Within PET-MAD-S 1.6+D3(BJ) (machine-learned potential), Al4PAs2Sb (Cm) is found to have an enthalpy of formation of -0.5 eV atom⁻¹.

Within PBEsol, SnCdS2 (P4/mmm) (+3% uniaxial strain along [100], other dimensions held) (remark: without LO-TO splitting) is found to have a highest optical phonon frequency at Γ of 197 cm-1.

beta-Si₃N₄ (+1% axial strain in the [11-20] direction) was studied in PET-MAD-S 1.6 (machine-learned potential), where its E_strain equals 0.998 meV per atom and its stress along the uniaxial loading direction (positive for tension) equals 3.097 GPa.

SrTiO3 (Amm2) (-2% biaxial strain in the (010) plane) was studied in r2SCAN (remark: doubtful), where its E_strain equals 12.86 meV per atom and its mean in-plane normal stress in the tension-positive convention equals -8.559 GPa.

A two-dimensional crystal of ordered Sn₀.₅Ge₀.₅Sb₂Se₄ was studied in PBEsol (remark: doubtful: the gap is so narrow that the bands may be inverted), where its harmonic mean of the directional hole effective masses equals 0.872 m_e.

rutile CoF₂ (biaxial ε∥ = -0.8%, (001) plane) was studied in SevenNet-l3i5 (machine-learned potential), where its atomic volume equals 12 Å³ per atom. As measured, unstrained CoF2 (P42/mnm) has a volume of 11.68 Å³/atom (diffraction).

Within optB88-vdW, ZrTe₂ (P-3m1) (+2.25% biaxial strain parallel to (0001), zero out-of-plane strain) is found to have a lowest ω_opt(Γ) (< 0 if imaginary) of 94.58 cm-1.

Within optB88-vdW, CuTaS₃ (Pnma) (biaxial ε∥ = -2%, (001) plane) is found to have a calculated VBM–CBM gap of 0.2 eV. Experiment gives CuTaS3 (Pnma) an optical gap of 1.0 eV (roughly, at an unstated temperature, by diffuse reflectance, on a powder).

Within LDA, ordered LiTa₀.₅Nb₀.₅N₂ (C2/m) is found to have an atomic volume of 10 Å³ per atom.

ordered Hg₀.₂Mg₀.₈Te (I-4) was studied in PET-OMat-S (machine-learned potential), where its enthalpy of formation equals -0.7 eV atom⁻¹.

LiMnAs (P4/nmm) (+2% uniaxial strain along [110], other dimensions held) was studied in PBEsol, where its average nearest-neighbour interatomic distance equals 2.489 angstrom, its shortest bond length from Li to its first coordination sphere equals 2.678 angstrom and its maximum distance from Li to its first-shell neighbors equals 2.853 angstrom.

Si₄Ge₃C (P-43m) (biaxial ε∥ = -3%, (001) plane) was studied in PBE, where its total DOS at the Fermi energy equals 0.049 states/eV per atom.

ordered Mg₀.₅Zn₀.₅In₂O₄ (F-43m) was studied in PBE, where its electron band mass equals 0.20 m_e.

Within WC, TiGe₂O₆ (C2) (+2.25% biaxial strain parallel to (001), zero out-of-plane strain) is found to have an E_strain of 2.575 meV per atom and a mean in-plane normal stress in the tension-positive convention of 1.215 GPa.

Within WC, Mo₇Ag (C2/m) is found to have an electronic DOS in a window of about ±0.2 eV centered on the Fermi energy of 0.681 states/eV per atom.

Within HSE06, Ti2N2ClBr (Pmm2) (+1.5% biaxial strain in the (001) plane) is found to have a calculated VBM–CBM gap of 1.5 eV.

Within bond-order (force field), Cd3SeTe2 (I-4m2) (-3.6% uniaxial strain along [100]) is found to have an atomic volume of 31 Å³ per atom.

Ba2SrTi3O9 (Cmmm) (+1% biaxial strain in the (001) plane) was studied in SevenNet-l3i5 (machine-learned potential), where its E_strain equals 2.391 meV per atom and its mean in-plane normal stress in the tension-positive convention equals 2.934 GPa.

Within PBE, A15 V₃Pb is found to have an electronic DOS in a window of about ±0.2 eV centered on the Fermi energy of 1.363 states/eV per atom.

GaSb (I-4m2) (uniaxial strain ∥ [110]: -2.25%, transverse dimensions constant) was studied in PET-MAD-S 1.6 (machine-learned potential) (remark: without LO-TO splitting), where its highest optical phonon frequency at Γ equals 155 cm-1. When unstrained GaSb (zinc blende, F-43m) is measured, the highest zone-centre phonon is 225.6 cm⁻¹ (Raman scattering).

Within AM05, Mn (I4/mmm) is found to have an electronic DOS in a window of about ±0.4 eV centered on the Fermi energy of 1.324 states/eV per atom and a maximum site-projected spin moment of 1.553 μB. In experiments on Mn (α, I-43m), the ordered moment is 0.5 μB (for Mn, neutron diffraction).

Within GFN1-xTB (tight binding), TiRu₃O₈ (Immm) (+1.6% biaxial strain parallel to (001), zero out-of-plane strain) is found to have an E_strain of 6.843 meV per atom and a mean in-plane normal stress in the tension-positive convention of 6.139 GPa.

HfZrO4 (P-4m2) was studied in PBEsol (remark: without LO-TO splitting), where its highest optical phonon frequency at Γ equals 665 cm-1.

Within PBE+D3(BJ), orthorhombic Sb₂S₃ (lattice parameters set to Sb₂Se₃ values) is found to have a lowest ω_opt(Γ) (< 0 if imaginary) of 10.14 cm-1.

Within LAK, Sr₂TiSnO₆ (P4/mmm) (lattice parameters set to Ba₂TiSnO₆ values) (remark: doubtful) is found to have an electron band mass of 0.77 m_e.

A sheet of CdPb3O4 (+0.8% biaxial strain in its plane) was studied in LDA (remark: doubtful), where its EA equals 2.9 eV.

Ga3AlO6 (R3) (+2% biaxial strain in the (0001) plane) was studied in GW (G₀W₀@PBE), where its calculated VBM–CBM gap equals 4.4 eV. When Al0.5Ga1.5O3 (alloy, monoclinic beta, C2/m) is measured, the band gap is 5.15 eV (film, XPS energy loss onset).

ordered Sn₀.₃₇₅Si₀.₁₂₅Ge₀.₅ (R3) (biaxial ε∥ = +1%, (0001) plane) was studied in revTPSS, where its electronic DOS in a window of about ±0.2 eV centered on the Fermi energy equals 0.333 states/eV per atom.

Ti₃MoSi₃Ge (Pm) was studied in LDA (remark: doubtful: it includes the strain energy of another functional's geometry), where its enthalpy of formation equals -0.5 eV atom⁻¹.

GeSi₂O₆ (C222) (+3% axial strain in the [001] direction) was studied in PET-OMAD-S+D3(BJ) (machine-learned potential), where its E_strain equals 3.055 meV per atom and its stress along the uniaxial loading direction (positive for tension) equals 2.355 GPa.

Within MACE-MPA-0 (machine-learned potential), ordered Ta₀.₂₅Nb₀.₇₅P (Pm) is found to have a shear modulus (VRH average) of 43.61 GPa and an aggregate Young's modulus Y (VRH) of 109.0 GPa.

ZrSeTe (P3m1) (under 2 GPa pressure) was studied in PBE+rVV10L, where its total DOS at the Fermi energy equals 0.276 states/eV per atom and its average electron speed at the Fermi level equals 4.240 10⁵ m/s.